DFT results

compound, symmetry, case, method, remark, result, expt.
Ba3MgNb2O9, P-3m1, "Ti incorporated on the Nb sublattice (Ti(Nb)), 25% Ti substitution", r2SCAN meta-GGA, -, lattice constant a 5.766 Å; lattice constant c 7.082 Å; mean distance from the doped site to its 6 nearest neighbours 1.999 Å; change in volume per atom -0.753 %, -
SrAg4CdO4, C2, -, RPBE, -, theoretical widest gap near the Fermi level 0.603 eV; theoretical gap between filled and empty levels 0.603 eV, -
(010)-oriented ReSb4 surface, P-1, 19.4 Å thick layer, optB88-vdW, -, density of states within about 0.2 eV of the Fermi level 0.428 states/eV per atom, -
Ba3SrMn4O12, P-3m1, -, GGA-PBE, not the ground state, volume 12.9 Å³ per atom, -
(100)-oriented ZrCuSiAs surface, P4/nmm, 7.3 Å thick layer, RPBE, doubtful: it includes the strain energy of another functional's geometry, surface energy 1.39 J/m², -
beta-InSe, -, "atomically thin sheet, 1L nanosheet", HSE06@PBE, -, theoretical band gap 2.34 eV, "bulk InSe (P63/mmc): band gap = 1.27 eV (300 K, optical absorption)"
C15 HfZn2, -, "neutral Hf monovacancy (V(Hf)), Hf-rich limit, 24-atom supercell", PET-OMat-S (machine-learned potential), -, defect formation energy 2.07 eV, -
CsCaH3, R-3m, "Na incorporated on the Ca sublattice (Na(Ca)), -1% biaxial strain in the (111) plane (indexed on the ordered cell), 1 in 7", GGA-PBEsol, doubtful: it includes the strain energy of another functional's geometry, substitution energy 3.79 eV, -
(11-20)-oriented Li2SnN2 surface, P-3m1, 9.8 Å thick layer, GGA-PBEsol, -, mean distance to the nearest neighbour 2.057 Å; distance between the film's outermost nuclei 8.511 Å; shortest distance between two atoms 1.979 Å, -
(001)-oriented LaNiSi2 surface, Cmcm, 4.1 Å thick layer, r2SCAN meta-GGA, -, density of states within about 0.2 eV of the Fermi level 0.632 states/eV per atom, -
InGa2Al3As4P2, P1, -, GFN1-xTB (tight binding), -, transverse speed of sound in a polycrystal 2.382 km/s; elastic Debye temperature 280.0 K, -
CuCdAsBr, -, atomically thin sheet, GGA-PBEsol, -, density of states within about 0.4 eV of the Fermi level 0.271 states/eV per atom, -
TiNbSi4, Amm2, "(010) surface, 3.5 Å film", GGA-PBE, doubtful: it includes the strain energy of another functional's geometry, surface energy 2.04 J/m², -
(100)-oriented AuIn4 surface, C2/m, 6.0 Å thick layer, GGA-PBEsol, -, density of states within about 0.2 eV of the Fermi level 0.472 states/eV per atom, -
YScN2, -, "(110) film, about 10 Å thick ({100} on the underlying cubic axes), with Al for the outermost Y", GGA-PBE, -, ionization potential 4.62 eV, -
(010)-oriented InTe surface, C2/m, 4.4 Å thick layer, HSE06 hybrid DFT, -, ionization potential 5.43 eV, -
BaTeO4, I41/a, -, GGA-PBEsol, doubtful: it includes the strain energy of another functional's geometry, energy of formation -1.79 eV per atom, -
Ti9Se2, Pbam, -, GGA-PBEsol, -, theoretical band gap 0.00 eV, -
Nb3Bi, Pm-3n, -, SevenNet-0 (machine-learned potential), -, energy of formation 0.08 eV per atom, -
GaAlNAs, P3m1, "neutral interstitial H atom (H(i)), supercell size: 36 atoms", GGA-PBE, -, largest shift of a host atom 0.785 Å, -
TaNbN2, Imm2, -, GGA-PBE, -, energy of formation -1.17 eV per atom, -
(010)-oriented Ni2GeSi surface, P2_1/m, 5.1 Å thick layer, GGA-PBE, -, work function 4.52 eV, -
Al2PAs, Pmn21, "neutral Al vacancy (next to 3 As and 1 P), 32-atom cell, from the pure elements", GGA-PBE, doubtful: it includes the strain energy of another functional's geometry, defect formation energy 4.19 eV, -
rock-salt AlAs, Fm-3m, "(001) surface, 13.1 Å film", r²SCAN+D4, -, work function 4.82 eV, -